DFT results

1. D022 TaAl3 (I4/mmm): r2SCAN meta-GGA average volume per atom 15.6 Å³ per atom; vs expt.: volume = 15.75 Å³/atom (293 K, diffraction)
2. smirnite (Bi2O5Te): HSE06 hybrid DFT theoretical bandgap 3.22 eV; vs expt.: band gap = 3.21 eV
3. N2NbZr3 (Cmcm), neutral N-site vacancy (V_N): r2SCAN meta-GGA vacancy-induced change in total magnetic moment 0.00 Bohr magnetons
4. AlAsO4 (P3121): G0W0@r²SCAN theoretical G0W0 band gap 8.01 eV
5. Cd2CuGaS4 (I-42m), (211) slab: r2SCAN meta-GGA specific surface energy 0.62 J/m²
6. ordered Mg0.25Cd0.75S (P-43m): r²SCAN+rVV10 magnetic moment per atom 0.00 Bohr magnetons per atom
7. ordered Ag2Te0.5Se2.5 (I4/m): r²SCAN+rVV10 D_calc 7.38 g/cm3, energy above the convex hull of competing phases 4 meV/atom, E_coh per atom 2.96 eV/atom, DOS at the Fermi level 0.44 per eV per atom
8. O6Sc3V (R-3), start: r²SCAN: spin-polarised G0W0@r²SCAN lowest empty d level relative to the conduction band minimum (G0W0 on top of r²SCAN) 0.00 eV